First-principles data

NbTa₂Ge₃Si₃ (C2, No. 5)
functional: PET-OMat-S (machine-learned potential)
incompressibility: 165 GPa

MgSr₇ (P6̄m2, No. 187)
functional: PET-OMat-S (machine-learned potential)
incompressibility: 12 GPa

CdMg₅Se₄S₂ (Cm, No. 8)
functional: MACE-MPA-0 (machine-learned potential)
incompressibility: 47 GPa

NbTiGeSi₃ (C2, No. 5)
functional: PET-OMAD-S (machine-learned potential)
incompressibility: 146 GPa

ordered GeTe₀.₂₅Se₀.₇₅ (R3m, No. 160)
functional: DFT (LDA)
incompressibility: 50 GPa
experiment: GeTe0.25Se0.75 (alloy, P63mc): bulk modulus = 20 GPa (synchrotron powder XRD in a diamond anvil cell)

AlIn2GaP4 (Pm)
functional: PET-MAD-S 1.6 (machine-learned potential)
incompressibility: 72 GPa

Ti2CrN3 (Immm)
functional: PET-OMat-S (machine-learned potential)
incompressibility: 241 GPa

GaInSc₂O₆ (R3, No. 146)
functional: MACE-MPA-0 (machine-learned potential)
incompressibility: 167 GPa

Ni₆Co (C2/m, No. 12)
functional: MEAM (force field)
incompressibility: 196 GPa

BiSb3SeSTe4 (Cm)
functional: SevenNet-l3i5+D3(BJ) (machine-learned potential)
incompressibility: 37 GPa

Li₃NaB₄O₈ (P1, No. 1)
functional: SevenNet-l3i5 (machine-learned potential)
incompressibility: 51 GPa

Ba2ZrTiO6 (P4/mmm)
functional: MACE-MPA-0 (machine-learned potential)
incompressibility: 155 GPa

Li2CuAgGa4S8 (Amm2)
functional: SevenNet-0 (machine-learned potential)
incompressibility: 51 GPa

NbTaNa₂O₆ (R3, No. 146)
functional: DFT-PBE
incompressibility: 114 GPa

Sc₂AsPO₈ (I4̄m2, No. 119)
functional: DFT-PBEsol
incompressibility: 160 GPa

ordered K₀.₇₅Na₀.₂₅H (Pm3̄m, No. 221)
functional: DFT-PBE
incompressibility: 16 GPa

SnZn₂SiN₄ (Pc, No. 7)
functional: PET-OMat-S+D3(BJ) (machine-learned potential)
incompressibility: 163 GPa

zinc-blende Si₀.₅Ge₀.₅ (F4̄3m, No. 216)
functional: DFT-PBEsol
incompressibility: 82 GPa

ordered Ta₀.₂₅Nb₀.₇₅P (C2, No. 5)
functional: PET-MAD-S 1.6+D3(BJ) (machine-learned potential)
incompressibility: 173 GPa

Al₂FeMnF₁₀ (C2/m, No. 12)
functional: SevenNet-l3i5 (machine-learned potential)
incompressibility: 93 GPa

ordered Cd₀.₇₅Hg₀.₂₅Se (P4̄3m, No. 215)
functional: Stillinger-Weber (force field)
incompressibility: 53 GPa

CuGaI4 (C2/m)
functional: DFT (LDA)
incompressibility: 23 GPa

cubic Ca₂Si
functional: DFT (LDA)
incompressibility: 42 GPa

Nb₂TaSi₉C₁₂ (P31m, No. 157)
functional: SevenNet-l3i5 (machine-learned potential)
incompressibility: 192 GPa